Simulation summary

When hexagonal FeInO₃ is calculated with r2SCAN+rVV10, the largest site-resolved magnetic moment is 3.67 μB, the saturation magnetisation μ_0M_s is 0.00 T and the energetic preference for ferromagnetism over the lowest-lying alternative ordering is -279 meV per magnetic atom.
We ran r²SCAN on Ti₅FeSb₂ [I4/mcm, No. 140] (remark: the magnetic order is undecided) and found that its largest site-resolved magnetic moment is 2.29 μB, its saturation magnetisation μ_0M_s is 0.21 T, its abs(P(EF)) is 17 % and its energetic preference for ferromagnetism over the lowest-lying alternative ordering is 2 meV per magnetic atom.
When YRu₃Si₂ [P6/mmm, No. 191] is calculated with r²SCAN (remark: the magnetic order is undecided), the largest site-resolved magnetic moment is 0.34 μB, the saturation magnetisation μ_0M_s is 0.12 T, the abs(P(EF)) is 22 % and the energetic preference for ferromagnetism over the lowest-lying alternative ordering is 3 meV per magnetic atom.
We ran r²SCAN on Gd₂Pt₂Cd [P4/mbm, No. 127] (remark: the magnetic order is undecided) and found that its largest site-resolved magnetic moment is 7.07 μB, its saturation magnetisation μ_0M_s is 0.00 T, its abs(P(EF)) is 0.00 % and its energetic preference for ferromagnetism over the lowest-lying alternative ordering is -2 meV per magnetic atom.
We ran r²SCAN on AgSc₈In₇F₄₈ [R3̄, No. 148] (remark: the magnetic order is undecided) and found that its largest site-resolved magnetic moment is 1.02 μB, its saturation magnetisation μ_0M_s is 0.02 T and its energetic preference for ferromagnetism over the lowest-lying alternative ordering is 0.0 meV per magnetic atom.
We ran r2SCAN+rVV10 on EuBiO₂Br₂ [P4mm, No. 99] (remark: the magnetic order is undecided) and found that its largest site-resolved magnetic moment is 6.04 μB, its saturation magnetisation μ_0M_s is 0.57 T, its abs(P(EF)) is 97 % and its energetic preference for ferromagnetism over the lowest-lying alternative ordering is 1 meV per magnetic atom.
We ran r²SCAN on NaV2O4 [C2/c] (remark: the magnetic order is undecided) and found that its largest site-resolved magnetic moment is 1.15 μB, its saturation magnetisation μ_0M_s is 0.42 T and its energetic preference for ferromagnetism over the lowest-lying alternative ordering is 0.0 meV per magnetic atom.
When Ba₂₄Si₇O₃₆(AsO₄) [I4̄m2, No. 119] is calculated with r2SCAN0 (remark: the magnetic order is undecided), the largest site-resolved magnetic moment is 0.16 μB and the saturation magnetisation μ_0M_s is 0.01 T.
When Fe₅B₂P [I4/mcm, No. 140] is calculated with r²SCAN, the largest site-resolved magnetic moment is 2.57 μB, the saturation magnetisation μ_0M_s is 1.67 T, the abs(P(EF)) is 50 % and the energetic preference for ferromagnetism over the lowest-lying alternative ordering is 14 meV per magnetic atom. In experiments on it, the ordered moment is 1.73 μB (tetragonal, for Fe, magnetization) and the net moment is 1.07 μB/atom (with about 12% of the phosphorus replaced by boron, at 2 K, by magnetometry, on a single crystal).
When KSrMnO₄ [P2₁2₁2₁, No. 19] is calculated with r2SCAN+U (remark: the magnetic order is undecided), the largest site-resolved magnetic moment is 1.53 μB, the saturation magnetisation μ_0M_s is 0.22 T and the energetic preference for ferromagnetism over the lowest-lying alternative ordering is 0.0 meV per magnetic atom.
When KCrZrS₄ [P2/m, No. 10] is calculated with r2SCAN+rVV10, the largest site-resolved magnetic moment is 2.74 μB, the saturation magnetisation μ_0M_s is 0.00 T and the energetic preference for ferromagnetism over the lowest-lying alternative ordering is -10 meV per magnetic atom.
When Bi₇Ga₁₆TaS₃₂ [I4, No. 79] is calculated with r2SCANh (remark: the magnetic order is undecided), the largest site-resolved magnetic moment is 1.03 μB and the saturation magnetisation μ_0M_s is 0.02 T.